When nickel phosphorus triselenide (R$\bar{3}$) is calculated with HSE06+D3 (remark: not the ground state), the volume is 22 A^3/atom.
We ran DFT-r2SCAN on MgNbOsGa (F$\bar{4}$3m) and found that its volume is 15 A^3/atom.
We ran PET-MAD-S 1.6 (machine-learned potential) on TiVAs (P4/nmm) and found that its volume is 15 A^3/atom.
When Si$_{5}$Ge$_{2}$CSn$_{2}$ (Cm) is calculated with DFT-PBEsol, the volume is 21 A^3/atom.
We ran DFT-PBEsol on ThPt$_{2}$B$_{2}$C (I4/mmm) and found that its volume is 13 A^3/atom.
When Sc$_{4}$CoCu$_{3}$ (P4/mmm) is calculated with DFT-PBEsol, the volume is 16 A^3/atom.
We ran SevenNet-l3i5+D3(BJ) (machine-learned potential) on Cs$_{2}$In$_{2}$As$_{2}$O (C2/m) and found that its volume is 30 A^3/atom.
When Zn3P2O8 (P-1) is calculated with DFT-PBEsol, the volume is 11 A^3/atom. When Zn3P2O8 (C2/c) is measured, the volume is 12.80 Å³/atom (diffraction).
We ran MACE-MPA-0 (machine-learned potential) on ZnAs$_{4}$ (P2$_{1}$/c) and found that its volume is 22 A^3/atom.
When SrGeF (C2/m) is calculated with DFT-PBEsol, the volume is 21 A^3/atom.
We ran PET-OMat-S (machine-learned potential) on SrGa$_{5}$ (P6/mmm) and found that its volume is 22 A^3/atom.
When MnCu3Fe6Al6 (C2) is calculated with DFT-PBEsol, the volume is 12 A^3/atom.
When SrO$_{3}$ (Aea2) is calculated with PET-OMAD-S (machine-learned potential), the volume is 14 A^3/atom.
We ran DFT-PBEsol on Ce$_{2}$YCd$_{9}$ (Immm) and found that its volume is 23 A^3/atom.
We ran DFT-r2SCAN on chalcopyrite zinc silicon diarsenide and found that its volume is 21 A^3/atom.
When Cd$_{3}$BPO$_{7}$ (Cm) is calculated with DFT-r2SCAN, the volume is 13 A^3/atom.